Computed values

tetragonal V₄CrFe₃ intermetallic (P4/mmm) by PET-OMat-S (machine-learned potential) -> C44 70.84 GPa, Poisson's ratio (Voigt–Reuss–Hill average) 0.338, longitudinal wave velocity of the polycrystalline aggregate 6.414 km s⁻¹, transverse wave speed c_T in a polycrystalline solid 3.173 km s⁻¹, Debye temperature (elastic) 463.4 K
Cs2SnCl2At2 (I4/mmm), at 1 GPa by mTASK -> direction-averaged hole mass m_h (harmonic mean) 0.308 m0
B2 VRu (Pm-3m), at 16 GPa by r2SCAN meta-GGA -> cell parameter a 2.934 Å, density 9.991 g/cc, average distance from each atom to its closest neighbor 2.541 Å, shortest bond length from V to its first coordination sphere 2.541 Å, longest V bond length in the first coordination shell 2.541 Å, ΔV/V -5.131 %; vs observed: VRu (Pm-3m) at ambient pressure: a = 2.99 Å (diffraction)
stannite HgCu₂GeS₄ (I-42m), +1% biaxial strain in the (100) plane by PET-OMat-S (machine-learned potential) -> energy relative to the unstrained structure 0.927 meV/atom, average in-plane normal stress (+ tensile, − compressive) 0.717 GPa
orthorhombic LaPdPtGe₂ (lanthanum palladium platinum germanide) (F222), F222 order by DFT (PBEsol) (remark: doubtful: the cells may differ in a second way, such as a distortion that only some of them made, so their differences needn't come from the stated change) -> total energy with respect to the I-4m2-ordered phase 2.050 meV/atom
In4GaScN6 (Pmm2) by PET-OMAD-S (machine-learned potential) -> formation energy -0.38 eV/atom
tetragonal V₂B (vanadium boride) (I4/mcm), at 5 GPa by r2SCAN meta-GGA -> mean atomic volume 10.2 Å^3/atom
Pb3SnSe2Te2 (P4/mmm), -0.75% uniaxial strain along [110] by r2SCAN meta-GGA -> energy relative to the unstrained structure 0.734 meV/atom, uniaxial stress σ (positive in tension) -0.970 GPa
trigonal NbWSeTe₃ (P3m1) by DFT-LDA -> DOS near E_F (about ±0.4 eV) 0.495 states/eV per atom
α-cristobalite SiO₂ by MS2 -> conduction-band effective mass 0.52 m0; vs observed: SiO2 (amorphous): electron mass = 0.5 m_e (film, tunnelling effective mass, thermally grown thin oxide, Fowler-Nordheim tunnelling)
tetragonal ZnY₂Pd₃ intermetallic (P4/mmm) by OFR2 -> mean atomic volume 18.6 Å^3/atom
C12H12N2Te2 (P-1) by DFT-LDA -> theoretical E_g (direct) 1.361 eV